DFT results

| crystal | symmetry | case | theory | volume [Å³ per atom] | measured |
|---|---|---|---|---|---|
| SiP | P-3m1 | -1% biaxial strain in the (0001) plane | r2SCAN+D3(BJ) | 20 | unstrained SiP (Cmc21): volume = 20.64 Å³/atom (293 K, diffraction) |